{"formula": "Cd2Zn2SSe3", "sg": "Pm", "xc": "SevenNet-l3i5 (machine-learned potential)", "B0 [GPa]": 51}
{"formula": "Sb2Ti2O7", "sg": "Fd-3m", "xc": "SevenNet-0 (machine-learned potential)", "B0 [GPa]": 167}
{"formula": "Al4SeS3", "sg": "Pm", "xc": "DFT (PBEsol)", "B0 [GPa]": 31}
{"formula": "Al7P4As3", "sg": "R3m", "xc": "GFN1-xTB (tight binding)", "B0 [GPa]": 69}
{"formula": "GaAs", "xc": "DFT-LDA", "B0 [GPa]": 73, "experimental value": "bulk modulus 74.66 GPa (298 K, isothermal)"}
{"formula": "rhombohedral GeSe", "xc": "DFT (r2SCAN)", "B0 [GPa]": 32, "experimental value": "GeSe (Pnma): bulk modulus 37.9 GPa"}
{"formula": "TiCoGe2Si2", "sg": "R3m", "xc": "MACE-MPA-0 (machine-learned potential)", "B0 [GPa]": 115}
{"formula": "Hg2SSe", "sg": "P-4m2", "xc": "r²SCAN+D3(BJ)", "B0 [GPa]": 57}
{"formula": "SnSiO3", "sg": "P2/c", "xc": "SevenNet-l3i5 (machine-learned potential)", "B0 [GPa]": 66}
{"formula": "Sc2CdS4", "sg": "I-4", "xc": "PET-MAD-S 1.6 (machine-learned potential)", "B0 [GPa]": 27}
{"formula": "CuPtCo", "sg": "P3m1", "xc": "EAM (force field)", "B0 [GPa]": 169}
{"formula": "Hg6S5Te", "sg": "P3m1", "xc": "MACE-MPA-0 (machine-learned potential)", "B0 [GPa]": 43}
{"formula": "PbCdS2", "sg": "P4/mmm", "xc": "MACE-MPA-0 (machine-learned potential)", "B0 [GPa]": 54}
{"formula": "WHfN2", "sg": "Ama2", "xc": "PET-MAD-S 1.6 (machine-learned potential)", "B0 [GPa]": 287}
{"formula": "NbBiCa2O6", "sg": "Amm2", "case": "lattice parameters set to Sr2BiNbO6 values", "xc": "DFT (PBEsol)", "B0 [GPa]": 33}
{"formula": "MgSiAs2", "sg": "Pna21", "xc": "PET-MAD-S 1.6 (machine-learned potential)", "B0 [GPa]": 61}
{"formula": "SnSi5C6", "sg": "P3m1", "xc": "DFT (PBE)", "B0 [GPa]": 192}
{"formula": "simple cubic Ge", "xc": "rVV10", "B0 [GPa]": 64, "experimental value": "Ge (diamond, Fd-3m): bulk modulus 75 GPa (300 K)"}
{"formula": "Zn2Cd2S3Se", "sg": "Pm", "xc": "DFT (PBE)", "B0 [GPa]": 56}
{"formula": "CrWB8", "sg": "C2/m", "xc": "PET-OMat-S (machine-learned potential)", "B0 [GPa]": 262}
{"formula": "Mg3Sb", "sg": "Pm-3m", "xc": "PET-OMAD-S (machine-learned potential)", "B0 [GPa]": 46}
{"formula": "CdAuNd", "sg": "P63/mmc", "xc": "MACE-MPA-0 (machine-learned potential)", "B0 [GPa]": 58}
{"formula": "LiCs2AsBr6", "sg": "P4/mmm", "xc": "PET-MAD-S 1.6 (machine-learned potential)", "B0 [GPa]": 18}
{"formula": "GeSn4C", "sg": "Imm2", "xc": "PET-MAD-S 1.6 (machine-learned potential)", "B0 [GPa]": 60}